DFT results

In experiments on Ag2CrO4 (Pnma), the band gap is 1.76 eV (orthorhombic, powder, UV-vis diffuse reflectance).
Task: estimate the HLE17 result for disilver chromate (Ag2CrO4) (space group Pnma) (based on the r2SCAN crystal structure).
Answer: calculated VBM–CBM gap 1.55 eV